PET-OMat-S (machine-learned potential) predicts that AlBGaN3 [P3m1] has a formation energy from the elements of -0.75 eV/atom.

hybrid DFT (HSE06) predicts that a sheet of WMoS3Se has a computed band gap of 2.15 eV.

HSE06@PBE gives tungsten sulfoselenide [Cm] (biaxial ε_∥ = -1%, (001) plane) a computed band gap of 1.39 eV. In the lab, WSeS (P3m1) shows an optical gap of 1.9 eV (film, 1 layer, 0 K, photoluminescence).

DFT-PBE predicts that CCrNbSi [Pmm2] has a density of states N(E) averaged over approximately E_F ± 0.2 eV of 0.715 states/eV per atom and a mean Fermi speed of 2.285 10⁵ m/s.

DFT-PBE gives AsBaCa [I4/mmm] (remark: doubtful) a lattice parameter a of 4.839 Å.

DFT-PBE gives an ultrathin sheet of iron(II) bromide a density of states N(E) averaged over approximately E_F ± 0.2 eV of 0.845 states/eV per atom, a spin polarisation near the Fermi level of -100 % and a largest local spin magnetic moment μ_spin of 3.462 Bohr magnetons.

DFT-PBE gives an ultrathin sheet of SSeV (remark: doubtful) a lattice parameter a of 3.260 Å, an average nearest-neighbor distance ⟨d_NN⟩ of 2.396 Å and an out-of-plane distance between the outermost atoms of 3.040 Å.

DFT-PBEsol predicts that ZrB12 [Fm-3m] has a lattice parameter a of 7.364 Å, a ρ_calc of 3.675 g/cm³ and an average nearest-neighbor distance ⟨d_NN⟩ of 1.758 Å. In the lab, ZrB12 (Fm-3m) shows a = 7.388 Å and a density of 3.63 g/cm³ (D2f (UB12 type), X-ray density).